DFT results

Compound & Space group & Case & Method & Remark & Result & expt. \\
\hline
ScB$_{2}$P$_{3}$ & Cmcm & - & rev-vdW-DF2 & - & DOS within ~0.4 eV of E$_{F}$ 0.326 states/eV per atom & - \\
iron tin bismuth oxide (Fe$_{2}$SnBiO$_{6}$) & R3 & - & PBE+U & - & highest spin magnetic moment among all atomic sites 4.250 μ_B & - \\
InAl2PAs2 & Imm2 & - & PET-MAD-S 1.6 (machine-learned potential) & - & mean atomic volume 23.8 Å3/atom & - \\
SnGeSeTe & - & two-dimensional structure & rSCAN & doubtful & IP 3.98 eV & - \\
Hf-Ni-Zn compound HfNiZn$_{5}$ & P4/mmm & - & DFT-PBE & - & computed E$_{gap}$ 0.00 eV & - \\
titanium tin selenide (TiSnSe$_{4}$) & - & two-dimensional structure & DFT-HSE06 & - & computed E$_{gap}$ 0.00 eV & - \\
tantalum rhenium boride (TaReB) & Fmmm & - & DFT-PBE & - & theoretical density 16.61 g/cm^3; average distance from each atom to its closest neighbor 2.393 Å; lattice parameter along the a axis 4.857 Å; b 7.824 Å; c-axis length 7.956 Å; ⟨d⟩ from the Ta site to its 15 NNs 2.789 Å & - \\
NbSTe & R3m & - & DFT-r2SCAN & - & DOS within ~0.2 eV of E$_{F}$ 0.927 states/eV per atom; average v$_{F}$ 2.268 10⁵ m/s & - \\
magnesium cadmium sulfide (MgCd$_{5}$S$_{6}$) & P31m & uniaxial [0001] strain of +1% & DFT-PBEsol & - & computed E$_{gap}$ 1.39 eV & - \\
CdPbSeTe & P3m1 & - & MACE-MPA-0 (machine-learned potential) & without LO-TO splitting & highest-frequency Γ mode without LO–TO splitting 140 1/cm & - \\
Si-III & - & - & DFT-PBEsol & doubtful: it includes the strain energy of another functional's geometry & E − E(Cmcm) 29.05 meV per atom & - \\
wurtzite BAs & - & - & GW (G0W0@PBE) & - & computed E$_{gap}$ 1.71 eV & BAs (zincblende, F-43m): band gap 1.83 eV (single crystal, UV-Vis transmission) \\
γ-ZnCl$_{2}$ & - & - & r2SCAN+D3(BJ) & - & computed E$_{gap}$ 4.51 eV & - \\
zinc hafnium tin oxide (Zn$_{2}$HfSnO$_{6}$) & R3 & - & DFT-PBE & - & wavenumber of the lowest-lying optical phonon at the Brillouin zone centre (negative if imaginary) 40.73 1/cm & - \\
cesium rubidium tin bromide (CsRbSn$_{2}$Br$_{6}$) & P4/mmm & - & HSE06@PBE & - & computed E$_{gap}$ 0.95 eV & - \\
tantalum niobium selenide (TaNbSe$_{8}$) & P422 & - & DFT-PBEsol & without LO-TO splitting & highest-frequency Γ mode without LO–TO splitting 265 1/cm & - \\